Calculated properties

Compound, Space group, System, Theory, Result, lab value
delafossite AlAgO2, No. 166, -2.25% uniaxial strain along [1-100], HSE06, calculated band gap 2.7 eV, "unstrained AlAgO2 (3-layer polytype, R-3m): band gap 3.2 eV (powder, diffuse reflectance)"
BiCdInBr5Cl, No. 1, -, DD-r²SCANH, calculated band gap 4.3 eV, -
rock-salt BaSe, No. 225, -, r²SCAN, static permittivity 12, static permittivity 10.7
Nb2GaC MAX phase, P63/mmc, -, HSE06, lowest optical phonon at the zone centre (negative if imaginary) 83.99 cm⁻¹, -